Simulation summary

Ba2B6O9(OH)4 (P21) / BLYP / calculated band gap: 5.2 eV
monoclinic InSb$_2$Se$_4$Br (C2/m, #12), on the r2SCAN+rVV10 structure / G0W0 from r²SCAN, plus r²SCAN's shift by spin-orbit coupling / calculated band gap: 1.6 eV [experiment: band gap = 1.35 eV (UV-vis diffuse reflectance)]